## orthorhombic TaNbAs2 (space group Imm2, orthorhombic)
DFT (PBEsol) results
volume per atom: 17.1 Å³/atom

## hexagonal boron nitride (BN) (space group P-6m2, hexagonal)
r²SCAN+rVV10 results
volume per atom: 8.7 Å³/atom
expt.: BN (F-43m): volume = 5.91 Å³/atom (diffraction)

## ReSb4 (space group P-1)
MACE-MPA-0 (machine-learned potential) results
volume per atom: 26.6 Å³/atom

## HfO2 (space group P42/nmc)
DFT (r2SCAN) results
volume per atom: 10.9 Å³/atom
expt.: HfO2 (P21/c): volume = 11.53 Å³/atom (diffraction)

## cubic NaLiSiH6 (space group F-43m, cubic)
MACE-MPA-0 (machine-learned potential) results
volume per atom: 10.2 Å³/atom

## monoclinic Ni2Au (space group C2/m, monoclinic)
DFT (PBE) results
volume per atom: 13.4 Å³/atom

## L12 HfRh3
DFT (PBE) results
volume per atom: 15.4 Å³/atom
expt.: volume = 14.96 Å³/atom (diffraction)

## BiSbSe3 (space group Cm)
PET-OMAD-S+D3(BJ) (machine-learned potential) results
volume per atom: 25.7 Å³/atom

## monoclinic Y7InO12 (space group Pm, monoclinic)
DFT (r2SCAN) results
volume per atom: 13.6 Å³/atom

## monoclinic ZnHfO3 (space group C2/m, monoclinic)
DFT (PBE) results
volume per atom: 12.8 Å³/atom

## monoclinic In2AlPAs2 (space group Cm, monoclinic)
PET-MAD-S 1.6 (machine-learned potential) results
volume per atom: 25.5 Å³/atom

## NbC (space group P-6m2)
DFT (r2SCAN) results
volume per atom: 11.6 Å³/atom
expt.: NbC (Fm-3m): volume = 11.16 Å³/atom (diffraction)